Within r2SCANh, monoclinic zinc scandium oxide (ZnSc2O4) (#12) is found to have a volume of 11.7 Å³/atom.

orthorhombic lithium zinc tin sulfide (Li2ZnSnS4) (#31) was studied in r2SCAN, where its volume equals 21.3 Å³/atom.

Within r2SCAN, orthorhombic titanium indium oxide (Ti3InO) (#63) is found to have a volume of 14.9 Å³/atom.

hexagonal terbium nickel boride (Tb3Ni13B2) (#191) was studied in r2SCAN+rVV10, where its volume equals 12.4 Å³/atom. Experimentally, it has a volume of 12.86 Å³/atom (diffraction).

wurtzite-derived N3PZn2 was studied in r2SCAN, where its volume equals 10.4 Å³/atom.

orthorhombic sodium zinc antimonide (NaZnSb2) (#59) was studied in r2SCAN+rVV10, where its volume equals 26.1 Å³/atom.

C14 Ir2Mg was studied in PBEsol, where its volume equals 16.0 Å³/atom. In experiments on it, the volume is 16.17 Å³/atom (diffraction).

Within r2SCAN, orthorhombic lead zirconium titanium oxide (Pb3ZrTi2O9) (#25) is found to have a volume of 13.6 Å³/atom.

Mg4Au2In5 (P2/m) was studied in r2SCAN, where its volume equals 21.7 Å³/atom.

orthorhombic calcium zirconium oxide (Ca3Zr2O7) (#63) was studied in PBE0, where its volume equals 13.6 Å³/atom.

Within r2SCAN, cubic scandium telluride (Sc4Te3) (#220) is found to have a volume of 23.1 Å³/atom.

Within r2SCAN, monoclinic lanthanum gallium selenide (LaGaSe2) (#6) is found to have a volume of 25.0 Å³/atom.

CaFe2O4-type BaDy2O4 was studied in r2SCAN0, where its volume equals 15.4 Å³/atom.

Within r2SCAN, Fe4Co3Ge (R-3m) is found to have a volume of 11.8 Å³/atom.

Within r2SCAN+rVV10, K2TeS2 (Cmc21) is found to have a volume of 28.7 Å³/atom.

monoclinic O3PRb (#14) was studied in r2SCAN, where its volume equals 16.6 Å³/atom. As measured, it has a volume of 16.50 Å³/atom (diffraction).

rhombohedral Cl2Pm2S (#166) was studied in rev-vdW-DF2, where its volume equals 25.6 Å³/atom.

In2S3 (R-3c) was studied in r2SCAN+rVV10, where its volume equals 22.1 Å³/atom. When it is measured, the volume is 21.83 Å³/atom (diffraction).

monoclinic C2O6Ti (#14) was studied in r2SCAN, where its volume equals 11.6 Å³/atom.

Within r2SCAN, triclinic magnesium nickel oxide (MgNi3O6) (#2) is found to have a volume of 10.1 Å³/atom.

monoclinic Ag2BGaO4 (#7) was studied in r2SCAN+rVV10, where its volume equals 11.2 Å³/atom.

B3 BeSe was studied in HSE06, where its volume equals 17.1 Å³/atom.

Within r2SCAN, orthorhombic HIOPb (#62) is found to have a volume of 22.1 Å³/atom. In the lab, it shows a volume of 21.56 Å³/atom (diffraction).

cubic indium tantalum nitride (InTa3N4) (#221) was studied in r2SCAN, where its volume equals 11.2 Å³/atom.